Computed values

At the r2SCAN meta-GGA level, Sr3Pd7Si2 (R-3m) shows a shear modulus of 31.4 GPa, a Young's modulus of 84.1 GPa, a Poisson ratio of 0.34, a density of 7.62 g/cm³, a hydrostatic bulk modulus of 85.9 GPa and a universal anisotropy index of 0.41. At the r2SCAN meta-GGA level, Zn3SrK2F12 (R-3m) shows a volume of 14.5 Å³ per atom. According to r2SCAN meta-GGA, RhHo2Si3 (P63/mmc) has a resistivity times mean free path along worst axis of 34.8 ×10⁻¹⁶ Ω m². According to r2SCAN meta-GGA, Ag2Au6Si (P-62m) has a mean interband ε2 from 800 to 2500 nm of 54. According to r2SCAN meta-GGA, sodium orthotitanate (P-1) has a bulk over shear modulus of 1.99, a longitudinal sound speed of 6.00 km/s, a transverse sound speed of 3.29 km/s, a mean sound speed of 3.67 km/s, a Debye temperature of 454 K and a minimum lattice thermal conductivity of 1.2 W/(m K). According to r²SCAN+rVV10 shifted to the HSE06 gap, TaIn2KCl8 (P-1) has a refractive index at long wavelengths of 2.17, an electronic permittivity of 4.72, a refractive index at 589 nm of 1.81, a birefringence at long wavelengths of 0.263, a birefringence at 589 nm of 0.646 and an onset of direct absorption at 1 per μm of 1.68 eV. According to r2SCAN meta-GGA, In3PtNb12 (Pmmm) has a theoretical band gap of 0.00 eV. At the r2SCAN meta-GGA level, MoFe6Al5 (Immm) shows a mean Bader basin volume (Mo) of 15.7 Å³, a mean Bader basin volume (Fe) of 16.6 Å³ and a mean Bader basin volume (Al) of 7.3 Å³. According to r²SCAN+U, PuMnRbCl6 (P-31c) has a sizes of spin moments (with spin-orbit coupling, Mn) of 4.51 μB and a sizes of spin moments (with spin-orbit coupling, Pu) of 4.56 μB. According to r²SCAN+rVV10, Ga2HgCl8 (C2/m) has a volume of 26.9 Å³ per atom. At the GW (G₀W₀@r²SCAN) level, BaZnBO3F (P-6) shows a theoretical least direct gap of 7.18 eV, a quasiparticle weight at valence top of 0.79, a quasiparticle weight at conduction bottom of 0.86, a theoretical band gap with spin-orbit coupling of 6.43 eV and a theoretical least direct gap with spin-orbit coupling of 7.17 eV. Experiment gives it an optical gap of 5.56 eV (UV cut-off). According to r2SCAN meta-GGA, Pd5MgAs (P4/mmm) has a volume of 15.7 Å³ per atom.